Simulation summary

crystal; symmetry; case; functional; remark; result; observed
BaSrSbI; R3m; -; r²SCAN; -; calculated E_g (direct) 1.552 eV; -
C4H8N3O4P; P1; -; B3PW91; -; calculated E_g (direct) 5.058 eV; -
zinc-blende magnesium telluride; -; -0.5% isotropic strain within the (110) plane; GW (G0W0 from PBE); -; calculated E_g (direct) 3.704 eV; unstrained MgTe (F-43m): band gap 3.5 eV (quoted in the Experimental column of Table 1)
Ga7N2P2As3; Cm; -; N12; -; calculated E_g (direct) 0.340 eV; -
carbon diselenide; P42/mnm; -; r2SCAN+D3(BJ); -; calculated E_g (direct) 2.497 eV; -
powellite (calcium molybdate); -; -; HSEsol; -; calculated E_g (direct) 4.994 eV; band gap 4.5 eV (tetragonal scheelite, single crystal, optical absorption)
C4H10NO5Re; Pca21; under 2 GPa; r2SCAN+D3(BJ); -; calculated E_g (direct) 4.114 eV; -
KCdCO3F; P-6m2; -; HSE06@PBE; -; calculated E_g (direct) 3.757 eV; optical gap 5.11 eV (powder, diffuse reflectance)
Sr3BaO8; Pmm2; -; HSE06; -; "calculated E_g (direct) 4.588 eV; 50th-percentile optical transition energy 11.48 eV"; -
BiNaKFr; P-3m1; -; N12-SX; doubtful: the gap is so narrow that the bands may be crossed or inverted; calculated E_g (direct) 0.140 eV; -
P4Te3S3; Cm; -; HSE06+D3(BJ); -; calculated E_g (direct) 1.003 eV; -
NbGaPb2O6; Fm-3m; -; GGA-PBEsol; -; calculated E_g (direct) 2.643 eV; -
SrSn3Ti4O12; Amm2; at 4 GPa; evGW0@PBEsol; -; calculated E_g (direct) 3.182 eV; -
InAl3NAs3; Pmm2; -; HSE06; -; calculated E_g (direct) 1.035 eV; -
Cd12RbCs2As9; Cmmm; -; HSE06; -; calculated E_g (direct) 0.764 eV; -
Sn3Mg4GeP8; P1; -; HSE06; -; calculated E_g (direct) 2.304 eV; -
Zn3Mg2Se2O3; P1; -; HSE06; -; "calculated E_g (direct) 2.240 eV; hole effective mass (harmonic mean over directions) 2.086 m0"; -
InAlS2; R3m; -; HSE06; -; calculated E_g (direct) 2.090 eV; -
CdMgCl2; R-3m; -; HSE06; doubtful: the gap is so narrow that the bands may be crossed or inverted; calculated E_g (direct) 1.089 eV; -
chalcopyrite CdSnP2; I-42d; -1.5% biaxial strain in the (001) plane; HSE06; -; "calculated E_g (direct) 1.311 eV; strain energy E_s 3.433 meV per atom; mean in-plane normal stress in the tension-positive convention -1.369 GPa"; unstrained CdSnP2 (chalcopyrite, I-42d): band gap 1.17 eV (direct, lowest interband transition A)
BaTiPb2O6; F-43m; -; LDA; -; calculated E_g (direct) 1.803 eV; -
ZnAg2SiSe2Te2; C2; -1% uniaxial strain parallel to [100]; r²SCAN; -; calculated E_g (direct) 0.708 eV; -
Pt2MoSe5Te; Cm; under uniaxial strain of +1.5% in the [010] direction, other dimensions fixed; HSE06; -; calculated E_g (direct) 0.511 eV; -
C7H8O; P21; -; optB86b-vdW; -; calculated E_g (direct) 4.176 eV; -